DFT results

* Cs2 F6 Na1 Zn1 [No. 225], at 4 GPa: MS2 atomic volume 15 Å3/atom
* B2 Fe1 Ti1 [No. 38]: GGA-PBEsol VRH Poisson's ratio 0.209, vL (polycrystal) 9.045 km s⁻¹, transverse acoustic velocity vT in polycrystalline form 5.487 km s⁻¹, Debye temperature ΘD from the average sound velocity 866.9 K
* Al1 Mg1 Pt2 Sr1 [No. 119]: r2SCAN+SOC atomic volume 20 Å3/atom
* Hg2 S1 Se2 Te1 Zn2 [No. 6]: GGA-PBEsol formation energy per atom -0.4 eV per atom
* Al2 In1 O6 Sc1 [No. 164]: MACE-MPA-0 (machine-learned potential) formation energy per atom -2.9 eV per atom
* Mg5 Te6 Zn1 [No. 157]: PET-OMat-S+D3(BJ) (machine-learned potential) formation energy per atom -0.7 eV per atom
* As1 Co4 Ge3 La2 [No. 38]: GGA-PBEsol mean density of states in a window of roughly ±0.2 eV centred on EF 0.809 states/eV per atom, near-EF spin polarization 29.98 %, maximum local spin moment 0.525 μB
* IrPt3Sn8 [Pm-3m]: r²SCAN mass per unit volume 10.74 g/cm3, average nearest-neighbor distance ⟨dNN⟩ 2.774 angstrom, a 6.440 angstrom, mean Pt–neighbor distance (8 nearest neighbors) 2.796 angstrom, mean Ir–neighbor distance (8 nearest neighbors) 2.766 angstrom
* Bi1 S1 Zn2 [No. 166]: AM05+SOC mean density of states in a window of roughly ±0.2 eV centred on EF 0.254 states/eV per atom
* TiRhAs [F-43m], +1% uniaxial strain along [111]: r²SCAN atomic volume 17 Å3/atom [experiment: unstrained TiRhAs (Pnma): volume = 14.88 Å³/atom (diffraction)]
* Hg1 Mg2 O3 [No. 166]: SevenNet-0 (machine-learned potential) (remark: without LO-TO splitting) highest optical phonon frequency at Γ 667 cm-1
* Co1 Ge2 Ir1 Lu1 [No. 119], -1.5% biaxial strain parallel to (001): r²SCAN (001) out-of-plane strain 1.230 %
* Pb2CuAuO4 [P4/mmm]: HSE atomic volume 15 Å3/atom
* Cs1 I3 Rb2 [No. 164]: r²SCAN lowest zone-centre optic mode frequency (negative when imaginary) 36.53 cm-1
* Ca2 Hf1 N4 Ta1 [No. 10]: HSE atomic volume 12 Å3/atom
* Ni1 Si1 [No. 12]: vdW-DF-cx atomic volume 13 Å3/atom [experiment: Ni1 Si1 (Pnma): volume = 12.10 Å³/atom (diffraction)]
* As2 S3 [No. 62]: HSE06+D3(BJ) computed direct gap Eg,dir 1.879 eV [experiment: As2 S3 (phase not stated): smallest direct gap = 2.8 eV (single crystal, absorption)]
* Ag1 Co1 Nb1 Ni3 [No. 160]: BEEF-vdW mean density of states in a window of roughly ±0.4 eV centred on EF 0.978 states/eV per atom, ΔH_mix relative to NbAgCo₄ (F-43m) and NbAgNi₄ (F-43m) 14.74 meV atom⁻¹
* I2 Sn1 [No. 156], +3.38% shear deformation between [0001] and [1-100]: rVV10 computed direct gap Eg,dir 1.549 eV [experiment: I2 Sn1 (layered 2H-PbI2 type (1T) monolayer, P-3m1): band gap = 2.9 eV (monolayer, film, scanning tunnelling spectroscopy)]
* Mn2CoGe [F-43m], -2% biaxial strain in the (001) plane: GGA-PBEsol atomic volume 11 Å3/atom
* Al4 Ba2 Ca2 Ga3 In1 [No. 107]: HSE computed bandgap 0.0 eV
* Ge1 N4 Sn1 Zn2 [No. 82], uniaxially strained by +0.5% along [001]: GGA-PBEsol atomic volume 12 Å3/atom
* Cd2 S3 Se1 Zn2 [No. 160]: GGA-PBEsol elastic stiffness constant C13 44.27 GPa, elastic stiffness constant C33 116.2 GPa, elastic stiffness constant C44 19.28 GPa, VRH Poisson's ratio 0.344, vL (polycrystal) 4.433 km s⁻¹, transverse acoustic velocity vT in polycrystalline form 2.162 km s⁻¹
* Au1 Ca2 Pt1 [No. 38]: r²SCAN electron-phonon coupling constant λ 0.151, 300 K electron mean free path 24.04 nm